Simulation summary

RbCu2TaTe4 (Ama2); DFT (r2SCAN); electronic part of the relative permittivity at the r²SCAN level: 6.90
tetragonal SrTiO3 (I4/mcm); r2SCAN, harmonic; minimum optical phonon frequency at q = 0 (r2SCAN, imaginary given as negative): -87 cm^-1; r2SCAN wavenumber of the highest optical mode at Γ excluding the non-analytical term: 835 cm^-1; r2SCAN frequency of the softest cell-doubling mode (imaginary shown as negative): 66 cm^-1; r2SCAN imaginary soft-mode frequency (most negative value, 0 if none): -87 cm^-1; max. phonon freq. (r2SCAN): 835 cm^-1 [observed: SrTiO3 (cubic perovskite, Pm-3m): highest zone-centre phonon 546 cm⁻¹ (earlier experimental reports)]
KO9U3 (P6/mmm, No. 191); DFT (r2SCAN); Li intercalation capacity: 30 mAh/g
tetragonal yttrium oxyfluoride, calcium at the yttrium position; r2SCAN, against HSE06's band edges; acceptor transition level relative to the valence band maximum: 1.39 eV; trap depth of the deepest defect level, relative to the nearest band edge: 1.39 eV; defect luminescence band maximum: 3.75 eV; classical capture barrier height in the configuration coordinate diagram: 2.37 eV
CdSe3Zn2 (Cc, No. 9); r2SCAN+rVV10; atomic volume: 24.3 Å^3/atom
IrSbSe4 (P21/m); r2SCAN+rVV10; volumetric mass density: 6.74 g cm⁻³; E_hull (compound itself excluded from the hull): 174 meV/atom; cohesive energy Ec: 3.69 eV per atom; total density of states (TDOS) at EF: 0.29 per eV per atom
Ca5Ge8Ni17 (Amm2, No. 38); DFT (r2SCAN); shear modulus of elasticity: 53 GPa; modulus of elasticity in tension: 138 GPa
C5Ca4FeNi2 (C2/m, No. 12); r2SCAN+rVV10; net magnetic moment μ: 0.00 μB per atom
Ga6S7 (P21/m, No. 11); r2SCAN+rVV10; volumetric mass density: 4.37 g cm⁻³; E_hull (compound itself excluded from the hull): 162 meV/atom; cohesive energy Ec: 3.68 eV per atom
Ni2TiO4 (Fd-3m); r2SCAN, at 300 K with vibrations; mean atomic volume at room temperature (r²SCAN, lattice vibrations included): 10.38 Å^3/atom
HgSnS3 (C2221); hybrid DFT (HSE06); computed Eg (direct): 2.06 eV; computed SOC-corrected band gap: 2.05 eV
VCoAl (Cmcm), (010) surface; DFT (r2SCAN); surface energy σ: 2.13 J m⁻²